Calculated properties

Crystal; Space group; Case; Theory; Formation enthalpy [eV atom⁻¹]; expt.
ruthenium silicide (RuSi2); Cmce, No. 64; -; r²SCAN+rVV10; -0.57; RuSi2 (phase not stated): formation enthalpy = -16 kcal/mol (298 K)
yttrium titanium nitride (Y2TiN); Immm, No. 71; -; r2SCAN meta-GGA; -0.95; -
lanthanum aluminum oxide (La2Al4O9); Pbam, No. 55; -; HSE06 hybrid DFT; -3.24; -
SrHgPb; P63mc; -; r²SCAN+rVV10; -0.60; -
intermetallic Pr2Mn4Co13; P1, No. 1; without spin polarization; r2SCAN meta-GGA; 0.42; -
Sb5Se; Imm2; -; r²SCAN+rVV10; 0.01; -
cesium zirconium telluride (Cs2Zr3Te6); C2/m, No. 12; -; r2SCAN meta-GGA; -1.19; -
ordered W0.5Mo0.5C; Pmm2, No. 25; -; r2SCAN meta-GGA; -0.14; -
MgAg2SiSe4; Pc, No. 7; -; r²SCAN+rVV10; -0.60; -
Sc3Ir5Si2; P4/mbm; -; r2SCAN meta-GGA; -1.05; -
nickel cadmium nitride (Ni3CdN); Pm-3m, No. 221; -; DFT-LDA; -0.24; -
barium zinc oxide (BaZn2O3); Cmcm, No. 63; -; r2SCAN meta-GGA; -2.01; -
hafnium vanadium oxide (HfV2O6); Pbcn, No. 60; -; r²SCANh; -3.07; -
RhZn16Si15O48; P1, No. 1; -; r2SCAN meta-GGA; -2.35; -
alpha-Pd3Nb; -; -; r2SCAN meta-GGA; -0.44; -
HeV54; P-4m2, No. 115; without spin polarization; r2SCAN meta-GGA; 0.06; -
intermetallic La2Ni9Al; Cmmm, No. 65; -; r2SCAN meta-GGA; -0.32; LaNi4.5Al0.5 (alloy, P6/mmm): formation enthalpy = -191.8 kJ/mol (298.15 K, solution calorimetry in HCl)
intermetallic WPd7; Fm-3m, No. 225; -; r2SCAN meta-GGA; 0.01; -
scandium tin telluride (Sc2SnTe4); R-3m, No. 166; -; r2SCAN meta-GGA; -1.04; -
intermetallic AgIn; Pnma, No. 62; -; r2SCAN meta-GGA; -0.03; -
ordered Mg1.875Cd0.125C; F-43m, No. 216; -; r²SCANh; 0.21; -
Sc3GeN; P4/mbm, No. 127; -; r2SCAN meta-GGA; -1.30; -
sodium lanthanum selenide (NaLaSe2); R-3m, No. 166; -; r²SCAN+rVV10; -2.02; -
yttrium copper antimonide (Y3Cu3Sb4); P1, No. 1; without spin polarization; r²SCAN+rVV10; -0.63; -